Calculated properties

Compound & Symmetry & Case & Method & Remark & Result & observed \\
\hline
CaCu2GaGe & Imm2 & (010) surface plane, 12.2 Å thick film & DFT (r2SCAN) & - & surface formation energy 1.19 J/m^2 & - \\
Ta2Ru3Co3 & Pmm2 & substitutional Ga on the Co site (site 1 of 2), 1/12 substitution & HSEsol & - & DOS near EF (about ±0.4 eV) 0.597 states/eV per atom & - \\
Na2HgSe2 & I4/mmm & (100) surface, 10.6 Å film & DFT (r2SCAN) & - & surface formation energy 0.41 J/m^2 & - \\
Rh5Pt4 & I4/mmm & (001) surface, 5.8 Å film & DFT-PBEsol & - & surface formation energy 2.54 J/m^2 & - \\
NbPd4 & I4/m & (100) surface plane, 15.6 Å thick film & DFT (r2SCAN) & - & DOS near EF (about ±0.2 eV) 0.626 states/eV per atom & - \\
V6AlSn & Pm-3 & neutral missing Sn atom, 32-site supercell & hybrid DFT (HSE06) & - & DOS near EF (about ±0.4 eV) 1.038 states/eV per atom & - \\
Y4N2STe2 & C2/m & - & HSEsol+SOC & - & calculated band gap 1.41 eV & - \\
Y2NiSi2 & C2/m & - & rVV10 & doubtful: it includes the strain energy of another functional's geometry & formation energy from the elements -0.74 eV atom⁻¹ & - \\
sodium peroxide (NaO) & P63/mmc & (11-20) surface plane, 9.2 Å thick film & hybrid DFT (HSE06) & - & surface formation energy 0.74 J/m^2 & - \\
La2PdCuGe2 & P-6m2 & (11-20) surface, 6.4 Å film & DFT (r2SCAN) & - & work function φ 3.61 eV & - \\
Al5P3As2 & Cm & (010) surface, 7.8 Å film & DFT-PBEsol & - & ionization energy 5.61 eV & - \\
zinc metasilicate ilmenite & - & - & DFT-PBEsol & - & volume 9.0 Å³ per atom & ZnSiO3 (C2/c): volume = 11.05 Å³/atom (diffraction) \\